Experiment gives CaTiO3 (Pnma) a volume of 11.17 Å³/atom (298 K, diffraction). Calculations on CaTiO3 [Amm2] with SCAN yield a volume of 11.5 Å³ per atom. With DFT (LDA), we obtain for AuAlNI [R3m] (remark: doubtful: it relaxed to a cell whose proportions differ from the given one's by over 8%) a volume of 18.7 Å³ per atom. Calculations on gold dioxide (AuO2) [Cmcm] with PBE+D3(BJ) yield a volume of 13.9 Å³ per atom. Calculations on Sr3Nb2SnO9 [P-3m1] with SevenNet-l3i5 (machine-learned potential) yield a volume of 13.8 Å³ per atom. Calculations on In4AlPAs4 [I4mm] with PET-OMAD-S (machine-learned potential) yield a volume of 21.3 Å³ per atom. Calculations on Gd3Pd2SiAs2 [Cmcm] with PBE+U yield a volume of 21.1 Å³ per atom. In experiments on Bi (R-3m), the volume is 35.07 Å³/atom (78 K, diffraction). With DFT-PBE, we obtain for bismuth-V a volume of 31.6 Å³ per atom. Calculations on SrCaGaNbO6 [I-4] with DFT-PBEsol yield a volume of 11.8 Å³ per atom. With PBE+U, we obtain for RbSrVO4 [P212121] a volume of 16.8 Å³ per atom. Measurements on Mn2P (P-62m) find a volume of 12.26 Å³/atom (diffraction). Calculations on Mn2P [P-62m] (spins ferromagnetic) with DFT-PBE yield a volume of 11.6 Å³ per atom. With DFT-PBEsol, we obtain for ordered Ta0.5Nb0.5Sb [Imm2] a volume of 20.7 Å³ per atom. Calculations on ZrTi3O8 [Cm] (+1% biaxial strain in the (010) plane) with CHGNet 0.3.0 (machine-learned potential) yield a volume of 12.7 Å³ per atom. In experiments on HfSiO4 (I41/amd), the volume is 10.73 Å³/atom (diffraction). With PBEsol+U, we obtain for hafnium silicate (HfSiO4) [Cmmm] a volume of 10.1 Å³ per atom. Calculations on Ga5AlAs6 [Cm] (uniaxial [001] strain of -0.8%) with SevenNet-0 (machine-learned potential) yield a volume of 23.7 Å³ per atom. With DFT-PBE, we obtain for Sr2AgO4 [I4/mmm] (uniaxial [100] strain of +1%) a volume of 15.0 Å³ per atom. Calculations on ordered Cd0.5Zn0.5Te [P3m1] with DFT-PBEsol yield a volume of 31.8 Å³ per atom.